Simulation summary

At the TM level, LiAlSe2 (space group I-42d) shows a formation energy of -1.08 eV/atom.

According to DFT-PBEsol, the (110) facet of Ag3Pd5 (space group Fmmm, orthorhombic) (thickness t = 11.4 Å) has a density of states within about 0.2 eV of the Fermi level of 0.877 states/eV per atom.

According to SCAN, neutral tin on the hafnium site (Sn_{Hf}) (13-fold site) in Sn2RhHf6 (space group P-62m, hexagonal) (27-atom host supercell) has a density of states within about 0.4 eV of the Fermi level of 0.739 states/eV per atom.

At the DFT (r2SCAN) level, the (110) surface of Zr2Ag3 (space group I4/mmm) (9.5 Å film) shows a density of states within about 0.2 eV of the Fermi level of 0.739 states/eV per atom.

According to PBEsol+DMFT, the (110) surface of TiVRhGa (space group F-43m) (6.5 Å film) has a largest lasting moment of a d shell in the paramagnet of 2.736 μB and a largest instantaneous moment of a d shell of 3.084 μB.

At the DFT (LDA) level, In substituting for Cd (next to 3 S and 1 Te) in MgCd2STe2 (space group P3m1) (1 in 8) (remark: doubtful: it includes the strain energy of another functional's geometry) shows a substitution energy of 0.55 eV.

At the DFT (r2SCAN) level, mullite-type Fe4Bi2O9 (remark: not the ground state) shows a lattice constant a of 8.064 Å, a lattice constant b of 8.448 Å and a lattice constant c of 6.042 Å. Experiment gives Fe4Bi2O9 (Pbam) a = 7.905, b = 8.428, c = 6.005 Å (diffraction, on the paper's own axes).

At the DFT-PBEsol level, the (001) surface of Au5Zn2Al2 (space group C2/m) (5.2 Å film) shows a density of states within about 0.2 eV of the Fermi level of 0.284 states/eV per atom.

At the r2SCAN+D3(BJ) level, a neutral gallium vacancy defect (Vac_{Ga}) (site 3 of 4) in ordered In0.2Ga0.8N (space group Cm, monoclinic) (30-atom host supercell) shows a net spin moment of the cell of 3 μB and a largest spin moment on one atom of 0.618 μB.

According to DFT (LDA), Co substituting for Fe in Fe3GaSi2 (space group P6/mmm) (16.7% Co) has a density of states within about 0.4 eV of the Fermi level of 0.715 states/eV per atom, a spin polarisation near the Fermi level of -49.85 %, a net spin moment of the cell of 6.655 μB and a largest spin moment on one atom of 1.414 μB.

At the hybrid DFT (HSE06) level, the (001) facet of VZrGe (space group I4/mmm, tetragonal) (thickness t = 7.2 Å) (remark: doubtful: it includes the strain energy of another functional's geometry) shows a surface energy of 1.80 J/m2.

At the rMS-RPBEl level, GaZnNb (space group P4/nmm, tetragonal) (remark: doubtful: it includes the strain energy of another functional's geometry) shows a formation energy of -0.24 eV/atom.